Calculations on monoclinic In₂Ga₂As₃Sb (space group Pm, no. 6) (+2% biaxial strain in the (001) plane) with DFT (PBEsol) yield a maximum first-shell bond length around indium of 2.798 Å and a strain along the (001) plane normal of -1.136 %.

Calculations on trigonal Mg₃SnSi₂N₆ (space group P31m, no. 157) with HSE06@PBE yield a calculated band gap of 1.6 eV.

With DFT (PBE), we obtain for rhombohedral LiHV₂O₆ (space group R3, no. 146) (remark: doubtful) a me* of 2.21 mₑ.

With PET-OMat-S (machine-learned potential), we obtain for Zr3Al3C5 (space group P63/mmc) a volume of 12 Å3/atom.

With r2SCAN+D3(BJ), we obtain for rhombohedral InGaSe₂ (space group R3m, no. 160) (+1.5% uniaxial strain along [1-100]) an a of 3.920 Å, a c-axis length of 24.61 Å, a density of 5.260 g/cc, an average nearest-neighbour interatomic distance of 2.557 Å, a distance from indium to the closest atom in its first coordination shell of 2.613 Å and a maximum first-shell bond length around indium of 2.620 Å.

With AM05, we obtain for hexagonal niobium(IV) carbide (NbC) (space group P6₃/mmc, no. 194) (on the lattice of NbN) a N(E) within ~0.2 eV of EF of 0.528 states/eV per atom.

Calculations on rhombohedral Ca₂SeSO₂ (space group R3m, no. 160) with SevenNet-l3i5 (machine-learned potential) (remark: without LO-TO splitting) yield a highest Γ-point phonon frequency of 592 cm^-1.

Calculations on rhombohedral Al₂NP (space group R3m, no. 160) with MACE-MPA-0 (machine-learned potential) (remark: without LO-TO splitting) yield a highest Γ-point phonon frequency of 638 cm^-1.

With DFT (PBE), we obtain for orthorhombic LaNiGa₂ (space group Cmmm, no. 65) (+3.6% uniaxial strain along [010], other dimensions held) an average nearest-neighbour interatomic distance of 2.694 Å, a distance from gallium to the closest atom in its first coordination shell of 2.504 Å and a maximum first-shell bond length around gallium of 2.617 Å.

As measured, Gd2O3 (Ia-3) has a band gap of 5.6 eV. With PBE0, we obtain for hexagonal gadolinium(III) oxide (space group P-3m1, no. 164) a calculated band gap of 6.3 eV.

With rev-vdW-DF2, we obtain for trigonal In₂Al₄N₅Sb (space group P3m1, no. 156) an a of 3.200 Å, a c-axis length of 19.62 Å, a density of 5.052 g/cc, an average nearest-neighbour interatomic distance of 2.026 Å, a distance from indium to the closest atom in its first coordination shell of 2.069 Å and a maximum first-shell bond length around indium of 2.269 Å.

Calculations on cubic Co₃NiSi₈ (space group Pm-3m, no. 221) (at 8 GPa) with r2SCAN meta-GGA yield a N(E) within ~0.4 eV of EF of 0.266 states/eV per atom.

With AM05, we obtain for tetragonal Mg₄NPCl₂ (space group I-4m2, no. 119) a formation enthalpy of -1.0 eV atom⁻¹.

In the lab, unstrained FeB4 (Pnnm) shows a volume of 7.28 Å³/atom (diffraction). With SCAN, we obtain for orthorhombic iron tetraboride (FeB₄) (space group Pnnm, no. 58) (-2.4% biaxial strain in the (100) plane) a volume of 7 Å3/atom.

With r2SCAN meta-GGA, we obtain for rhombohedral TaTiSi₂ (space group R-3m, no. 166) (-3% biaxial strain in the (0001) plane) a N(E) within ~0.2 eV of EF of 0.519 states/eV per atom and an average vF of 4.670 10⁵ m/s.

As measured, Cu2ZnSnSe4 (I-4) has a formation enthalpy of -391.91 kJ/mol (298 K, calorimetry from elements). With PET-OMAD-S+D3(BJ) (machine-learned potential), we obtain for Cu2ZnSnSe4 (space group I-42m) a formation enthalpy of -0.3 eV atom⁻¹.